compound  symmetry  system  theory  remark  result  experimental value
Ag7Mg  Fmmm  -  DFT-HSE06  -  computed electronic band gap 0.00 eV  -
C₁₀H₂₄Cu₂N₄O₈  P1̄, #2  at 2 GPa  rVV10  not the ground state  magnetic moment per atom 0.00 Bohr magnetons per atom  -
Al₂Ga₂NP₃  P3m1, #156  +3% uniaxial strain along [0001], other dimensions held  GFN1-xTB (tight binding)  -  strain energy 7.466 meV atom⁻¹; axial stress under uniaxial loading (tensile positive) 3.897 GPa  -
PtFeO₃  Cmmm, #65  -  DFT-PBEsol  -  reflectance (589 nm) 35.03 %; RI at 589 nm 3.054; k (589 nm) 1.538; RI at 193 nm 1.800; k (193 nm) 1.534  -
CuAu-type PtNi  -  +3% shear strain between [001] and [100]  LDA (VWN)  -  density of states N(E) averaged over approximately EF ± 0.2 eV 1.755 states/eV per atom; average electron speed at the Fermi level 2.877 10⁵ m/s; spin polarization ratio near the Fermi energy -32.84 %; maximum site-projected spin moment 0.603 Bohr magnetons  unstrained Ni0.5Pt0.5 (alloy, Fm-3m): ordered moment = 0.28 μB (for Ni, magnetic diffuse neutron scattering)
CuCo₃CaB  P6/mmm, #191  -1.5% biaxial strain in the (0001) plane  DFT-r2SCAN  -  density of states N(E) averaged over approximately EF ± 0.4 eV 0.745 states/eV per atom; spin polarization ratio near the Fermi energy -58.65 %; maximum site-projected spin moment 1.067 Bohr magnetons  -
ZrHf₂Ge₂  P4/mbm, #127  on the lattice of Hf2VGe2  DFT-r2SCAN  -  c33 271.3 GPa; c44 132.7 GPa; VRH Poisson's ratio 0.260; aggregate compressional wave velocity VP 5.607 km s⁻¹; polycrystalline transverse sound velocity 3.193 km s⁻¹; θD from the mean sound velocity 409.7 K  -
BaAg2TiSSe3  Cm  -  DFT-r2SCAN  -  harmonic mean of the directional hole effective masses 0.382 m_e; median optical excitation energy 3.849 eV  -